* MgGa2Sn (space group P4/mmm): r²SCAN bulk elastic modulus 54 GPa
* Y<sub>4</sub>CoGa<sub>12</sub> (space group Im-3m, cubic): r²SCAN bulk elastic modulus 87 GPa
* Ba5Sb3 (space group P63/mcm): r2SCAN+rVV10 bulk elastic modulus 29 GPa
* Mn<sub>2</sub>PdTe<sub>4</sub> (space group C2/m, monoclinic): r²SCAN bulk elastic modulus 55 GPa
* SrAgAl3 (space group I4mm): r²SCAN bulk elastic modulus 64 GPa
* Zr<sub>2</sub>PdGa<sub>3</sub> (space group P6<sub>3</sub>/mmc, hexagonal): r²SCAN bulk elastic modulus 135 GPa
* CaPtAl2 (space group Cmcm): r²SCAN bulk elastic modulus 68 GPa
* CrSnSbO<sub>6</sub> (space group P4<sub>2</sub>nm, tetragonal): r2SCAN+U bulk elastic modulus 217 GPa
* Ca<sub>6</sub>InO<sub>8</sub> (space group Fm-3m, cubic): r²SCAN bulk elastic modulus 105 GPa
* double perovskite NiMnIn<sub>2</sub>O<sub>6</sub>: r2SCAN+U bulk elastic modulus 194 GPa
* CsC<sub>4</sub>O<sub>3</sub>N<sub>2</sub>H<sub>4</sub>I (space group P-1, triclinic): r²SCAN bulk elastic modulus 12 GPa
* barium monoferrite (space group Cmc2<sub>1</sub>, orthorhombic): r2SCAN+U bulk elastic modulus 74 GPa
* Tb2O2S (space group P-3m1): r²SCAN bulk elastic modulus 130 GPa
* K<sub>2</sub>ZnP<sub>4</sub>O<sub>12</sub> (space group Cc, monoclinic): r²SCAN bulk elastic modulus 42 GPa
* PtAuZn<sub>2</sub> (space group Pmmm, orthorhombic): r²SCAN bulk elastic modulus 164 GPa
* La<sub>4</sub>PtN<sub>2</sub>Te<sub>2</sub> (space group C2/m, monoclinic): r2SCAN+rVV10 bulk elastic modulus 59 GPa
* 14H-silicon carbide: r²SCAN bulk elastic modulus 228 GPa; vs measured: SiC (3C zinc blende, F-43m): bulk modulus = 237 GPa (powder XRD in diamond anvil cell)
* Cu<sub>6</sub>In (space group R-3, rhombohedral): r²SCAN bulk elastic modulus 135 GPa
* europium(II) borohydride (space group Pbcn, orthorhombic): r²SCAN bulk elastic modulus 22 GPa
* V4BC2 (space group Cmcm): r²SCAN bulk elastic modulus 274 GPa
* LaAg<sub>4</sub>Au (space group F-43m, cubic): r²SCAN bulk elastic modulus 93 GPa
* LiVO2 (space group C2/m): r2SCAN+U bulk elastic modulus 130 GPa
* La<sub>3</sub>Zn<sub>2</sub>In<sub>3</sub> (space group Cmcm, orthorhombic): r²SCAN bulk elastic modulus 54 GPa
* Nb<sub>3</sub>C<sub>2</sub>As (space group P6<sub>3</sub>/mmc, hexagonal): r²SCAN bulk elastic modulus 223 GPa